According to rigid-ion Morse (force field), Ca2ZnO3 [No. 11] has an average volume per atom of 12 Å3/atom.

According to vdW-DF3-opt1, B20 PtAl [No. 198] has an average volume per atom of 15 Å3/atom.

At the PBEsol level, Ba2AuP [No. 225] (biaxial ε∥ = -1.5%, (111) plane) shows an average volume per atom of 28 Å3/atom.

According to HSE06, HfIn3N4 [No. 221] (biaxial ε∥ = +0.8%, (110) plane) has an average volume per atom of 13 Å3/atom.

At the MACE-MPA-0 (machine-learned potential) level, PbCdSn2S4 [No. 10] shows an average volume per atom of 24 Å3/atom.

At the PBEsol level, BaWF6 [No. 225] (ε_[001] = +1%, uniaxial) shows an average volume per atom of 23 Å3/atom.

In the lab, LaCo2Si2 (I4/mmm) shows a volume of 16.27 Å³/atom (diffraction). At the HSE06 level, LaCo2Si2 [No. 69] shows an average volume per atom of 16 Å3/atom.

According to PBEsol, SrCa2LaNi [No. 123] has an average volume per atom of 35 Å3/atom.

At the PET-OMat-S (machine-learned potential) level, TaNb2HfC4 [P3m1] shows an average volume per atom of 14 Å3/atom.

In experiments on unstrained SiP (Cmc21), the volume is 20.64 Å³/atom (293 K, diffraction). According to r2SCAN+D3(BJ), SiP [P-3m1] (-1% biaxial strain in the (0001) plane) has an average volume per atom of 20 Å3/atom.

At the MACE-MPA-0 (machine-learned potential) level, BaLaCuO4 [No. 107] shows an average volume per atom of 15 Å3/atom.

Experimentally, Y2O3 (Ia-3) has a volume of 14.91 Å³/atom (diffraction). At the PET-OMat-S (machine-learned potential) level, A-type yttrium oxide shows an average volume per atom of 14 Å3/atom.

According to HSE06, Ti6C [No. 65] has an average volume per atom of 15 Å3/atom.

According to MACE-MPA-0 (machine-learned potential), CdGa4Bi4O [R3m] has an average volume per atom of 29 Å3/atom.

According to MACE-MPA-0 (machine-learned potential), BaZnInGa2 [No. 44] has an average volume per atom of 25 Å3/atom.

At the PBEsol level, ordered In0.6Ga0.2Al0.2As [No. 8] shows an average volume per atom of 26 Å3/atom.

When unstrained SiC (P3m1) is measured, the volume is 10.34 Å³/atom (diffraction). At the Tersoff (force field) level, 10H-silicon carbide [No. 156] (ε_[0001] = -0.5%, uniaxial) shows an average volume per atom of 10 Å3/atom.

At the HSE06 level, NbV2Si6 [No. 21] shows an average volume per atom of 13 Å3/atom.

According to HSE06, Cs2AgAuTiS4 [C222] (at 1.5 GPa) has an average volume per atom of 27 Å3/atom.

According to PBEsol, GaAl3As3Sb [P3m1] has an average volume per atom of 24 Å3/atom.

Experiment gives Ti2Pd (I4/mmm) a volume of 16.00 Å³/atom (diffraction). According to PET-OMat-S (machine-learned potential), MoSi2-type Ti2Pd has an average volume per atom of 16 Å3/atom.

According to PET-OMAD-S+D3(BJ) (machine-learned potential), Ag2GaBTeSe3 [No. 1] has an average volume per atom of 22 Å3/atom.

According to r2SCAN+rVV10, PbHg3ZnS5 [No. 160] has an average volume per atom of 26 Å3/atom.

At the LDA level, Te2Se [No. 160] shows an average volume per atom of 29 Å3/atom.

According to PET-OMat-S (machine-learned potential), In5Ga2P5As2 [No. 160] (pressurized to 2 GPa) has an average volume per atom of 25 Å3/atom.

At the LDA level, RbCl2F [No. 123] (ε_[100] = -0.5%, uniaxial) shows an average volume per atom of 24 Å3/atom.

At the HSE06 level, Co2HfSi2 [I4/mmm] shows an average volume per atom of 13 Å3/atom.

At the r2SCAN+rVV10 level, InGa5Bi6 [No. 156] shows an average volume per atom of 33 Å3/atom.

At the rMS-RPBEl level, ordered Sn0.25Si0.75 [No. 51] (ε_[001] = -1%, uniaxial) shows an average volume per atom of 23 Å3/atom.

At the r2SCAN+SOC level, ordered La3Zn0.5Cd1.5 [No. 38] shows an average volume per atom of 31 Å3/atom.

According to r2SCAN, aluminum monoxide [No. 139] has an average volume per atom of 13 Å3/atom.

According to MACE-MPA-0+D3(BJ) (machine-learned potential), ordered SrZr0.5Ti0.5O3 [No. 12] (biaxial ε∥ = +1.6%, (001) plane) has an average volume per atom of 13 Å3/atom.